DFT results

Cs3VS4 [Pnma]; r2SCAN+rVV10; gap slope with pressure 3.4 meV/GPa; theoretical gap slope with log volume -0.07 eV; theoretical least direct gap slope with log volume 0.10 eV; hydrostatic bulk modulus 19.9 GPa
La5Y3O12 [I212121]; r2SCAN meta-GGA; gap slope with pressure 0.2 meV/GPa; theoretical gap slope with log volume -0.03 eV; theoretical least direct gap slope with log volume -0.59 eV; hydrostatic bulk modulus 126 GPa
Sr2VMoO6 [Fmm2]; r2SCAN+U; gap slope with pressure -15.1 meV/GPa; theoretical gap slope with log volume 2.66 eV; theoretical least direct gap slope with log volume 2.42 eV; log moment slope with log volume 0.61; hydrostatic bulk modulus 176 GPa
Mn5OF11 [P1]; r2SCAN+U; gap slope with pressure 68.6 meV/GPa; theoretical gap slope with log volume -1.95 eV; theoretical least direct gap slope with log volume -1.55 eV; log moment slope with log volume 0.03; hydrostatic bulk modulus 28.5 GPa
ZnInGaTe2Se2 [C2]; r2SCAN+rVV10; gap slope with pressure 6.0 meV/GPa; theoretical gap slope with log volume -0.23 eV; theoretical least direct gap slope with log volume -1.89 eV; hydrostatic bulk modulus 37.7 GPa
Ca2C3 [Fdd2]; r2SCAN meta-GGA; gap slope with pressure -27.7 meV/GPa; theoretical gap slope with log volume 1.49 eV; theoretical least direct gap slope with log volume 1.24 eV; hydrostatic bulk modulus 53.9 GPa [observed: Ca2C3 (monoclinic C2/m): bulk modulus = 84 GPa (synchrotron powder XRD on decompression)]
BiMg2O2(PO4) [Pnma]; r2SCAN meta-GGA; gap slope with pressure 20.3 meV/GPa; theoretical gap slope with log volume -1.93 eV; theoretical least direct gap slope with log volume -1.96 eV; hydrostatic bulk modulus 94.7 GPa
double perovskite Sr2TmRuO6; r2SCAN meta-GGA (remark: 4f levels left out; 4f moments left out); gap slope with pressure -5.1 meV/GPa; theoretical gap slope with log volume 0.79 eV; theoretical least direct gap slope with log volume 0.68 eV; log moment slope with log volume 0.11; hydrostatic bulk modulus 157 GPa
KVHBP2O9 [P-1]; r2SCAN+U; gap slope with pressure 15.9 meV/GPa; theoretical gap slope with log volume -1.03 eV; theoretical least direct gap slope with log volume -1.01 eV; log moment slope with log volume 0.03; hydrostatic bulk modulus 64.7 GPa
Mg2VWO6 [P21/c]; r2SCAN+U; gap slope with pressure -5.9 meV/GPa; theoretical gap slope with log volume 1.09 eV; theoretical least direct gap slope with log volume -0.89 eV; log moment slope with log volume 0.21; hydrostatic bulk modulus 185 GPa
wurtzite ZnO; r2SCAN meta-GGA; gap slope with pressure 10.0 meV/GPa; theoretical gap slope with log volume -1.50 eV; theoretical least direct gap slope with log volume -1.50 eV; hydrostatic bulk modulus 150 GPa [observed: pressure slope of the gap = 23.5 meV/GPa, bulk modulus = 144 GPa]
AgAlSiSe4 [I-4]; r2SCAN+rVV10; gap slope with pressure 92.2 meV/GPa; theoretical gap slope with log volume -3.81 eV; hydrostatic bulk modulus 41.3 GPa
KTl2AlF6 [Fm-3m]; r2SCAN meta-GGA; gap slope with pressure -7.7 meV/GPa; theoretical gap slope with log volume 0.38 eV; theoretical least direct gap slope with log volume 0.38 eV; hydrostatic bulk modulus 48.9 GPa
MnWF6 [R-3]; r2SCAN+U; gap slope with pressure 21.1 meV/GPa; theoretical gap slope with log volume -0.31 eV; theoretical least direct gap slope with log volume 0.09 eV; log moment slope with log volume 0.01; hydrostatic bulk modulus 14.6 GPa
Ba5Y8Co4O21 [I4/m]; r2SCAN+U; gap slope with pressure -24.9 meV/GPa; theoretical gap slope with log volume 3.25 eV; theoretical least direct gap slope with log volume 2.66 eV; log moment slope with log volume 0.00; hydrostatic bulk modulus 131 GPa
Ba3FeRhO6 [R-3c]; r2SCAN+U; gap slope with pressure 13.3 meV/GPa; theoretical gap slope with log volume -1.55 eV; theoretical least direct gap slope with log volume -1.55 eV; log moment slope with log volume 0.03; hydrostatic bulk modulus 117 GPa
Sr4RuNbO8 [Cmmm]; r2SCAN meta-GGA; gap slope with pressure -20.2 meV/GPa; theoretical gap slope with log volume 2.82 eV; theoretical least direct gap slope with log volume 2.67 eV; log moment slope with log volume 0.19; hydrostatic bulk modulus 140 GPa
Na3BeAlSi2O8 [P21212]; r2SCAN meta-GGA; gap slope with pressure 72.3 meV/GPa; theoretical gap slope with log volume -5.79 eV; theoretical least direct gap slope with log volume -5.79 eV; hydrostatic bulk modulus 80.1 GPa
hexagonal TmMnO3 [P63cm]; r2SCAN+U (remark: 4f levels left out; 4f moments left out); gap slope with pressure 10.1 meV/GPa; theoretical gap slope with log volume -1.76 eV; theoretical least direct gap slope with log volume -1.76 eV; log moment slope with log volume 0.30; hydrostatic bulk modulus 174 GPa
Rb2HPO4·2H2O [P21/c]; r2SCAN meta-GGA; gap slope with pressure 196 meV/GPa; theoretical gap slope with log volume -5.44 eV; theoretical least direct gap slope with log volume -5.72 eV; hydrostatic bulk modulus 27.7 GPa
Ti8O13 [R-3]; r2SCAN+U; gap slope with pressure -9.8 meV/GPa; theoretical gap slope with log volume 1.58 eV; theoretical least direct gap slope with log volume 1.64 eV; log moment slope with log volume 0.33; hydrostatic bulk modulus 162 GPa
Y4TeSe5 [C2/m]; r2SCAN+rVV10; gap slope with pressure -125 meV/GPa; theoretical gap slope with log volume 4.64 eV; theoretical least direct gap slope with log volume 4.47 eV; hydrostatic bulk modulus 37.2 GPa
CaCu2O3 [Cmmm]; r2SCAN meta-GGA; gap slope with pressure 1.0 meV/GPa; theoretical gap slope with log volume -0.10 eV; theoretical least direct gap slope with log volume -0.26 eV; log moment slope with log volume 0.13; hydrostatic bulk modulus 99.1 GPa